Compound & Symmetry & System & measured & Functional & Result \\
\hline
CuHg2AlTe4 & Pmn21 & Ni substituting for Al, 1 in 4 & - & DFT-r2SCAN & a-axis length 8.742 Å; b-axis lattice constant 7.638 Å; length of lattice vector c 7.326 Å; average distance from the dopant site to its 4 nearest neighbors 2.476 Å; change in average atomic volume -1.871 % \\
InGaSeTe & - & Mg substituting for In in a sheet, 1 in 9 & - & DFT-r2SCAN & a-axis length 4.008 Å; thickness d from the bottommost to the topmost atom 5.371 Å; average distance from the dopant site to its 4 nearest neighbors 2.722 Å; relative variation of the area per atom -2.197 % \\
MoCo$_{3}$Ni$_{4}$ & #139 & - & - & DFT-r2SCAN & a-axis length 3.485 Å; length of lattice vector c 14.72 Å; density 9.424 g/cc; mean nearest-neighbour distance 2.465 Å; shortest nearest-neighbor distance 2.465 Å \\
Pb$_{2}$ZrTiO$_{6}$ & #160 & lead-site indium (site 2 of 2), 1 in every 8 substituted & - & DFT-r2SCAN & a-axis length 5.728 Å; length of lattice vector c 14.27 Å; average distance from the dopant site to its 3 nearest neighbors 2.262 Å; change in average atomic volume -0.083 % \\
ZrFe$_{6}$P$_{4}$ & #187 & - & - & DFT-PBEsol & a-axis length 6.383 Å; length of lattice vector c 3.464 Å \\
InAlN2 & Pm & C substituting for N (site 2 of 8), 6.25% C & - & DFT-r2SCAN & a-axis length 7.917 Å; b-axis lattice constant 3.273 Å; length of lattice vector c 7.985 Å; average distance from the dopant site to its 4 nearest neighbors 2.095 Å; change in average atomic volume 0.642 % \\
ZrNbV$_{4}$ & #216 & zirconium-site hafnium, 1 in every 4 substituted & - & DFT-r2SCAN & a-axis length 7.223 Å; average distance from the dopant site to its 16 nearest neighbors 3.008 Å; change in average atomic volume -0.282 % \\
CsBC2F8 & P21/m & Br substituting for F (site 2 of 5), 1 in 16 & - & DFT-r2SCAN & a-axis length 6.044 Å; b-axis lattice constant 7.461 Å; length of lattice vector c 8.469 Å; mean distance between the dopant and the closest atom 1.973 Å; change in average atomic volume 7.843 % \\
Hf2TiGe2 & P4/mbm & - & - & DFT-r2SCAN & a-axis length 6.908 Å; length of lattice vector c 3.752 Å \\
Y$_{2}$C$_{3}$N$_{6}$ & #12 & - & - & DFT-r2SCAN & a-axis length 14.30 Å; b-axis lattice constant 3.779 Å; length of lattice vector c 5.220 Å; conventional unit cell angle β 95.94 degrees \\
Mg$_{2}$YPt$_{9}$ & #123 & magnesium-site cadmium, 1 in every 4 substituted & - & DFT-r2SCAN & a-axis length 4.012 Å; length of lattice vector c 11.93 Å; average distance from the dopant site to its 12 nearest neighbors 2.824 Å; change in average atomic volume 0.989 % \\
MgCdZn$_{3}$Te$_{5}$ & #44 & - & - & DFT-HSE06 & a-axis length 4.436 Å; b-axis lattice constant 4.440 Å; length of lattice vector c 31.63 Å; density 5.176 g/cc; mean nearest-neighbour distance 2.711 Å; shortest nearest-neighbor distance 2.674 Å \\
MoCo2Cu & I4/mmm & - & - & DFT-r2SCAN & a-axis length 3.696 Å; length of lattice vector c 6.804 Å; density 9.909 g/cc; mean nearest-neighbour distance 2.512 Å; Co–neighbour distance averaged over the 12 closest atoms 2.546 Å \\
TaRhSi & #62 & - & a = 6.366, b = 3.747, c = 7.298 Å (on the paper's own axes) & DFT-r2SCAN & a-axis length 6.377 Å; b-axis lattice constant 3.738 Å; length of lattice vector c 7.292 Å; density 11.92 g/cc; mean nearest-neighbour distance 2.479 Å; shortest nearest-neighbor distance 2.387 Å \\
rock-salt InSe & Fm-3m & Ca substituting for In, 1 in 16 & - & DFT-r2SCAN & a-axis length 5.873 Å; average distance from the dopant site to its 6 nearest neighbors 2.919 Å; change in average atomic volume 0.450 % \\
UWB4 & Cmmm & Hf substituting for U, 1 in 4 & - & DFT-PBEsol & a-axis length 7.297 Å; b-axis lattice constant 9.303 Å; length of lattice vector c 3.570 Å; average distance from the dopant site to its 18 nearest neighbors 2.776 Å; change in average atomic volume -1.381 % \\